Computed values

Within LDA, Al4V2ScHfSb4 in C222, no. 21 (1/1 SL) is found to have a near-Fermi-level density of states (DOS, window half-width ≈ 0.4 eV) of 0.517 states/eV per atom.
WZrN2 in P-3m1, no. 164 (1/1 SL) was studied in SevenNet-l3i5 (machine-learned potential), where its compression modulus equals 326 GPa.
Within HSE06, a freestanding sheet of BiSbSTe2 (2L, θ = 180°, Te atop Te) is found to have a calculated lowest direct bandgap of 1.190 eV.
Within PBE, PdAgCo2 in P-6m2, no. 187 (3/3 SL) is found to have a near-Fermi-level density of states (DOS, window half-width ≈ 0.4 eV) of 1.125 states/eV per atom, a spin polarisation near the Fermi level of -73.23 % and a maximum local spin moment of 1.935 Bohr magnetons.
WTaCN in Pmm2, no. 25 was studied in r²SCAN, where its E_f equals -0.76 eV per atom.
Within PBE, Li2SrTaNbO7 in P4/mmm (2 + 2 superlattice) is found to have an E_f of -2.75 eV per atom.
ordered In0.25Ga0.25Al0.5As0.75Sb0.25 in P21, no. 4 (2/2 SL) was studied in PBE, where its electron effective mass m* equals 0.07 m₀.
ordered Sn0.5Ge0.5Se0.25S0.25Te0.5 in P4mm, no. 99 (1/1 SL) was studied in r²SCAN (remark: doubtful: it includes the strain energy of another functional's geometry), where its E_f equals -0.18 eV per atom.
A freestanding sheet of Bi2MnTe4 was studied in PBE+D3(BJ), where its ionization energy equals 4.62 eV.
In experiments on InI (Cmcm), the volume is 37.20 Å³/atom (diffraction). Within PET-OMat-S+D3(BJ) (machine-learned potential), InI in Cmcm, no. 63 is found to have a mean atomic volume of 35.8 Å3/atom.
A freestanding sheet of VTe2 (parallel bilayer, Te-on-V stacking) was studied in LDA, where its near-Fermi-level density of states (DOS, window half-width ≈ 0.2 eV) equals 0.903 states/eV per atom and its maximum local spin moment equals 0.003 Bohr magnetons.
Within PBEsol, Mg4S2TeSe in R3m (2 + 2 superlattice) is found to have an E_f of -1.17 eV per atom.
A freestanding sheet of MoSTe was studied in PBE+D3(BJ), where its E_f equals -0.47 eV per atom.
Within PET-MAD-S 1.6 (machine-learned potential), Cd2STe in P3m1 is found to have a mean atomic volume of 30.0 Å3/atom.
Within LAK, MoWO6 in Fm-3m (1 + 1 superlattice) is found to have a mean atomic volume of 13.9 Å3/atom.
Sn2NiCoCu4 in C2/m, no. 12 (2/2 SL) was studied in PBE, where its calculated density equals 9.106 g/cm3, its average nearest-neighbor distance equals 2.574 angstrom, its a equals 9.613 angstrom, its lattice constant b equals 5.343 angstrom, its c-axis lattice parameter equals 8.653 angstrom and its angle between the a and c axes of the conventional cell equals 90.00 degrees.